Computed values

Compound  Symmetry  System  measured  Theory  Average volume per atom [A^3/atom]
NiAs-type titanium arsenide  -  NiAs-type starting geometry  -  DFT (PBE)  17.8
trigonal scandium indium nitride (ScInN2)  P3m1  -  -  DFT-LDA  14.4
tetragonal scandium aluminum nitride (Sc4AlN5)  I4/m  -  -  MACE-MPA-0 (machine-learned potential)  10.9
Sc2InN3  Immm  at 4 GPa  -  PET-MAD-S 1.6 (machine-learned potential)  11.5
trigonal WCrS2Se2  P3m1  (0001) in-plane biaxial strain of -2%  -  PET-MAD-S 1.6+D3(BJ) (machine-learned potential)  17.9
L10 PtFe  P4/mmm  at 6 GPa  PtFe (P4/mmm) at ambient pressure: volume 13.70 Å³/atom (diffraction)  DFT (PBEsol)  13.2
SnCd3Se2Te2  Pm  -  -  rVV10  27.8
tetragonal TiCo2Al intermetallic  P4/mmm  uniaxial strain ε = -0.8% along [001]  -  DFT (PBEsol)  12.0